Simulation summary

## BiIn2Br (space group No. 187)
MS2 results
remark: doubtful
electronic density of states near the Fermi level (within about 0.2 eV): 0.071 states/eV per atom

## SnHfSe4 (space group No. 10)
PBE+D3(BJ) results
electronic density of states near the Fermi level (within about 0.2 eV): 0.222 states/eV per atom
polarization-averaged intraband plasma energy: 1.759 eV
directionally averaged resistivity–mean free path product: 60.11 10⁻¹⁶ Ω m²

## Sb2GaPAs2 (space group No. 71), under an applied pressure of 2 GPa
BLYP results
electronic density of states near the Fermi level (within about 0.2 eV): 0.386 states/eV per atom

## NiCoGeSi (space group No. 4), uniaxially strained by -2.4% along [100]
DFT (LDA) results
electronic density of states near the Fermi level (within about 0.2 eV): 0.479 states/eV per atom

## TiGe2TaO6 (space group No. 225)
AM05 results
electronic density of states near the Fermi level (within about 0.2 eV): 0.432 states/eV per atom

## Nb2WC3 (space group No. 164), biaxially strained by -2% in the (0001) plane
DFT-PBEsol results
electronic density of states near the Fermi level (within about 0.2 eV): 0.408 states/eV per atom

## SnZrNbS6 (space group No. 156)
rev-vdW-DF2 results
electronic density of states near the Fermi level (within about 0.2 eV): 0.264 states/eV per atom

## rutile-type tantalum(IV) oxide, under an applied pressure of 6 GPa
DFT (r2SCAN) results
electronic density of states near the Fermi level (within about 0.2 eV): 0.364 states/eV per atom

## WTa2 (space group I4/mmm)
DFT-PBEsol results
electronic density of states near the Fermi level (within about 0.2 eV): 0.919 states/eV per atom
average vF: 5.375 10⁵ m/s

## RePbS2Se2 (space group No. 156)
DFT (LDA) results
electronic density of states near the Fermi level (within about 0.2 eV): 0.784 states/eV per atom

## Pt2TaTiSi4 (space group No. 10)
DFT-PBE results
electronic density of states near the Fermi level (within about 0.2 eV): 0.420 states/eV per atom

## Al4Ag (space group No. 187)
DFT-PBEsol results
electronic density of states near the Fermi level (within about 0.2 eV): 0.367 states/eV per atom

## RuPd5Ge3 (space group No. 38)
DFT (r2SCAN) results
electronic density of states near the Fermi level (within about 0.2 eV): 0.491 states/eV per atom

## GaPbAg4La2 (space group No. 166)
DFT (LDA) results
electronic density of states near the Fermi level (within about 0.2 eV): 0.301 states/eV per atom

## SnAuMgLi (space group No. 216)
DFT (r2SCAN) results
electronic density of states near the Fermi level (within about 0.2 eV): 0.147 states/eV per atom

## AlCaAgAs2 (space group No. 47)
DFT-PBE results
electronic density of states near the Fermi level (within about 0.2 eV): 0.347 states/eV per atom

## B2 CuPd
DFT-PBE results
remark: doubtful
electronic density of states near the Fermi level (within about 0.2 eV): 0.664 states/eV per atom

## Zn5Ca (space group No. 191)
DFT-PBEsol results
electronic density of states near the Fermi level (within about 0.2 eV): 0.371 states/eV per atom

## NiPtFe6 (space group No. 123), biaxially strained by -0.75% in the (110) plane
DFT-PBEsol results
electronic density of states near the Fermi level (within about 0.2 eV): 1.007 states/eV per atom
electron spin polarization in an energy window around EF: -56.13 %
highest spin magnetic moment among all atomic sites: 2.681 μ_B
strain energy per atom: 1.024 meV/atom
direction-averaged in-plane stress σip (positive for tension): -1.660 GPa

## WNbS4, free-standing 2D crystal, biaxial in-plane strain ε = +3%
GFN1-xTB (tight binding) results
electronic density of states near the Fermi level (within about 0.2 eV): 0.917 states/eV per atom
strain energy per atom: 16.98 meV/atom
average in-plane stress σ2D (+ tensile, − compressive): 2.625 N/m

## CrHfO5 (space group No. 6)
DFT-PBE results
remark: doubtful
electronic density of states near the Fermi level (within about 0.2 eV): 0.148 states/eV per atom

## TaFeS4 (space group No. 187), biaxially strained by -1.5% in the (0001) plane
PBE+D3(BJ) results
remark: doubtful
electronic density of states near the Fermi level (within about 0.2 eV): 0.621 states/eV per atom
highest spin magnetic moment among all atomic sites: 1.478 μ_B
strain energy per atom: 5.601 meV/atom

## Ga2PC2 (space group No. 139), in the unit cell of Ga2BC2
DFT (LDA) results
electronic density of states near the Fermi level (within about 0.2 eV): 0.265 states/eV per atom

## Ni (space group I4/mmm), at 4 GPa
DFT (r2SCAN) results
electronic density of states near the Fermi level (within about 0.2 eV): 1.023 states/eV per atom
average vF: 4.166 10⁵ m/s
electron spin polarization in an energy window around EF: -71.88 %
highest spin magnetic moment among all atomic sites: 0.641 μ_B
lab value: Ni (Fm-3m) at ambient pressure: ordered moment = 0.62 μB (for Ni, neutron scattering)